According to rVV10, ZrWSe₂Te₂ (P6̄m2) has an average nearest-neighbor distance of 2.776 Å.
At the PBEsol0 level, ordered Sc₀.₅Ga₀.₅N (R3m) shows a computed minimum direct band gap of 3.932 eV.
According to r2SCAN, LiZrRhPb (F4̄3m) has a static dielectric constant of 30.3.
According to PBEsol, Al₂In (Pmmn) has a ΔEf of 0.12 eV atom⁻¹.
According to LAK, Sn₃Si₂Ge (Imm2) has a computed minimum direct band gap of 1.014 eV.
According to r2SCAN, K₂Sn₂Se₅O (P1) has an average volume per atom of 30.6 Å³/atom.
According to PBEsol, BeMg3SeTeS2 (Cm) (-0.8% uniaxial strain along [010]) has an average volume per atom of 23.3 Å³/atom.
At the LDA level, ordered CdS₀.₅Se₀.₅ (P4̄m2) (remark: without LO-TO splitting) shows a highest-frequency Γ mode without LO–TO splitting of 285 cm-1.
According to r2SCAN, Nb₃Ru₄Cu (I4/mmm) has an electrical resistivity at 300 K of 29.9 μΩ cm.
At the r2SCAN level, BeZn₃S₂TeSe (Amm2) shows a directional harmonic mean hole mass ⟨1/mh*⟩⁻¹ of 0.351 m0, a maximum zone-centre phonon frequency ω_max of the modelled cell of 495.2 cm-1 and a BeZn₃S₂Se₂–BeZn₃S₂Te₂ mixing energy (Amm2 endmembers as reference) of -11.38 meV atom⁻¹.
According to MACE-MPA-0 (machine-learned potential), L21 Co₂MnGa (remark: without LO-TO splitting) has a highest-frequency Γ mode without LO–TO splitting of 223 cm-1. As measured, Co2MnGa (Fm-3m) has a highest zone-centre phonon of 260 cm⁻¹ (film, room-temperature infrared reflectance and transmittance).
According to r2SCAN, VTiRh₆ (P4/mmm) has a phonon-limited basal-plane resistivity at 300 K of 10.25 μΩ cm, a c-axis ρe-ph at 300 K of 10.55 μΩ cm, an electron-phonon interaction constant lambda of 0.306 and an electron mean free path (EMFP) at 300 K of 9.494 nm.
At the PET-MAD-S 1.6 (machine-learned potential) level, LiSnH (P21/m) shows a ΔEf of -0.10 eV atom⁻¹.
At the r2SCAN level, Sr₆SiGeO₂ (Imm2) (at 0.5 GPa) shows a cell parameter a of 7.089 Å, a unit-cell edge length b of 10.05 Å, a lattice constant c of 7.131 Å, a D_calc of 4.304 g/cc, an average nearest-neighbor distance of 2.663 Å and a shortest Ge–neighbor distance in the first coordination shell of 3.162 Å.
According to PBEsol, Al3GaO6 (Pc) (+1% uniaxial strain along [010]) has a lowest optical-branch frequency at the BZ center (negative for an imaginary mode) of 161.8 cm-1, an average high-frequency dielectric constant of 3.745 and a directionally averaged long-wavelength refractive index of 1.935.
At the r2SCAN+D3(BJ)-ATM level, GaNbO4 (C2/m) (+0.75% biaxial strain in the (001) plane) shows an average volume per atom of 12.5 Å³/atom. As measured, unstrained GaNbO4 (C2) has a volume of 12.59 Å³/atom (diffraction).
At the PBEsol level, LiNbPtCd (F4̄3m) shows a CBM effective mass of 0.25 m0.
According to HSE06, MgSc2O (R3m) (remark: without LO-TO splitting) has a highest-frequency Γ mode without LO–TO splitting of 428 cm-1.
At the MS2 level, AlTe (Fm3̄m) shows an average volume per atom of 23.9 Å³/atom.
At the MACE-MPA-0+D3(BJ) (machine-learned potential) level, CaO₂ (Cmcm) shows a lowest optical-branch frequency at the BZ center (negative for an imaginary mode) of 96.04 cm-1.
According to r2SCAN, CaBeSi₂N₄ (I4̄) has a D_calc of 3.240 g/cc, an average nearest-neighbor distance of 1.832 Å, a cell parameter a of 4.668 Å, a lattice constant c of 7.589 Å and an average distance from the Be site to its 4 nearest neighbors of 1.940 Å.
According to PBEsol, ordered AlAs₀.₄Sb₀.₆ (R3̄m) (-3% biaxial strain in the (11-20) plane) has an average volume per atom of 20.4 Å³/atom.
According to HSE06, ordered Hg₀.₅Zn₀.₅Se (Cm) (at 4 GPa) has a computed energy gap of 1.06 eV.
According to AM05, Ag₂Cu (I4/mcm) has an electronic density of states near the Fermi level (within about 0.2 eV) of 0.314 states/eV per atom.
At the LDA level, SnSe (P3m1) shows an average volume per atom of 26.7 Å³/atom. As measured, SnSe (Fm-3m) has a volume of 27.27 Å³/atom (diffraction).
According to PBEsol, LuIr₃B₂ (P6/mmm) has an average volume per atom of 13.0 Å³/atom.
According to r2SCAN+rVV10, Ru2AlSi2 (P-3m1) (on the lattice of Co2AlSi2) has a computed energy gap of 0.00 eV.
At the EAM (force field) level, CoNi3 (R-3m) (+2.4% biaxial strain in the (0001) plane) shows a lowest optical-branch frequency at the BZ center (negative for an imaginary mode) of 86.05 cm-1.
At the PET-OMAD-S (machine-learned potential) level, Sr₂La₂Ag₂SeS₅ (Cm) shows a transverse elastic wave velocity in the polycrystal of 1.888 km/s and a Debye temperature from elastic wave velocities of 215.4 K.
According to B1WC, wurtzite MgTe (+1.5% biaxial strain in the (0001) plane) has a computed minimum direct band gap of 3.183 eV, a total energy per atom referenced to zero strain of 2.994 meV atom⁻¹ and an average of the two in-plane principal stresses (tension taken as positive) of 0.890 GPa. In the lab, unstrained MgTe (β, wurtzite, P63mc) shows a band gap of 3.49 eV (direct).
At the PBEsol+DMFT level, PrRuSi (P4/nmm) shows a largest long-lived d-shell local moment in the paramagnetic state of 0.000 Bohr magnetons, a largest instantaneous d-shell magnetic moment of 1.450 Bohr magnetons and a m*/m_band of 1.046.
At the RPA@r2SCAN level, Ti2ZrVGe2 (P-4m2) (remark: doubtful: it includes the strain energy of another functional's geometry) shows a TiVGe–TiZrGe mixing energy (P4/nmm endmembers as reference) of 31.14 meV atom⁻¹.